DFT results

tetragonal Pb$_{3}$Ga$_{2}$O$_{6}$ in #139 by r2SCAN meta-GGA → average volume per atom 14.1 Å3/atom
tetragonal ScCoRhSi$_{2}$ in #119 by rSCAN → average volume per atom 14.5 Å3/atom
tetragonal SnSiO$_{4}$ in #82, external pressure of 5 GPa by PET-MAD-S 1.6 (machine-learned potential) (remark: doubtful: it relaxed to a cell whose proportions differ from the given one's by over 8%) → average volume per atom 14.5 Å3/atom
orthorhombic Ca$_{2}$ZnTe$_{2}$S in #71 by BEEF-vdW → average volume per atom 28.3 Å3/atom
rhombohedral AuPbAs in #160 by PET-MAD-S 1.6+D3(BJ) (machine-learned potential) → average volume per atom 31.6 Å3/atom
orthorhombic Ta$_{3}$WCo$_{2}$ in #42, (001)-plane biaxial strain: +0.75% by r2SCAN+rVV10 → average volume per atom 14.9 Å3/atom
orthorhombic Ta$_{5}$Pb in #65 by PET-OMAD-S (machine-learned potential) → average volume per atom 18.4 Å3/atom
wurtzite SiC, +1.6% uniaxial strain parallel to [1$\bar{1}$00] by SCAN → average volume per atom 10.4 Å3/atom [lab value: unstrained SiC (P63mc): volume = 10.34 Å³/atom (diffraction)]
hexagonal KScO$_{2}$ in #194 by PET-OMat-S (machine-learned potential) → average volume per atom 14.1 Å3/atom
orthorhombic Sb2Se3 in Pnma, -2% biaxial strain in the (010) plane by SevenNet-0+D3(BJ) (machine-learned potential) → average volume per atom 25.5 Å3/atom [lab value: unstrained Sb2Se3 (Pnma): volume = 26.92 Å³/atom (diffraction)]
tetragonal AuIn$_{3}$Sb$_{2}$Te$_{2}$ in #115 by r2SCAN meta-GGA → average volume per atom 34.4 Å3/atom
monoclinic CsHS in #11 by AM05 → average volume per atom 31.6 Å3/atom
monoclinic InAl$_{3}$Ga$_{3}$P$_{4}$Sb$_{3}$ in #8, (001)-plane biaxial strain: +3% by DFT (PBEsol) → average volume per atom 25.1 Å3/atom
BaCa4O5 in C2/m by PET-OMAD-S (machine-learned potential) → average volume per atom 15.0 Å3/atom
tetragonal Al$_{5}$P$_{4}$As in #82 by DFT (PBEsol) → average volume per atom 21.0 Å3/atom
tetragonal V$_{3}$Te$_{2}$ in #139 by DFT-LDA → average volume per atom 18.6 Å3/atom
cubic CrMn$_{2}$Si in #225 by DFT (PBEsol) → average volume per atom 10.6 Å3/atom
monoclinic MgV$_{2}$O$_{6}$ in #12, (010)-plane biaxial strain: -0.8% by PET-OMat-S (machine-learned potential) → average volume per atom 13.7 Å3/atom [lab value: unstrained MgV2O6 (C2/m): volume = 11.28 Å³/atom (diffraction)]
Pt2Ni4Al3Ge3 in I4/mmm by r2SCAN meta-GGA → average volume per atom 13.0 Å3/atom
orthorhombic Cu$_{2}$In$_{2}$B in #71 by PET-MAD-S 1.6 (machine-learned potential) → average volume per atom 15.2 Å3/atom
tetragonal Au$_{2}$Ag$_{3}$ in #139, external pressure of 3 GPa by DFT-LDA → average volume per atom 16.0 Å3/atom
tetragonal Mg$_{2}$AuGaSe$_{4}$ in #121 by PET-OMat-S+D3(BJ) (machine-learned potential) → average volume per atom 25.1 Å3/atom
tetragonal SrAcInO$_{4}$ in #107 by SevenNet-0+D3(BJ) (machine-learned potential) → average volume per atom 15.7 Å3/atom
tetragonal In$_{5}$P$_{4}$Sb in #82 by r2SCAN+D4 → average volume per atom 27.1 Å3/atom
tetragonal Pb$_{3}$S$_{2}$Se in #123 by SevenNet-l3i5 (machine-learned potential) → average volume per atom 28.1 Å3/atom
tetragonal Sc$_{2}$CuAg in #123 by PET-OMAD-S (machine-learned potential) → average volume per atom 18.0 Å3/atom
tetragonal Yb$_{2}$ScInO in #123 by r2SCAN meta-GGA → average volume per atom 19.8 Å3/atom
trigonal RbMgRhCl$_{6}$ in #149 by r2SCAN meta-GGA → average volume per atom 28.3 Å3/atom
rhombohedral NbS$_{2}$ in #166 by rVV10 → average volume per atom 20.4 Å3/atom
trigonal Ti$_{2}$CuAl$_{9}$ in #164 by EAM (force field) → average volume per atom 16.5 Å3/atom
orthorhombic TaMoRuPt in #47 by DFT (PBEsol) → average volume per atom 15.1 Å3/atom
trigonal Zn$_{2}$SSe in #156, +2.25% uniaxial strain parallel to [0001] by AM05 → average volume per atom 21.7 Å3/atom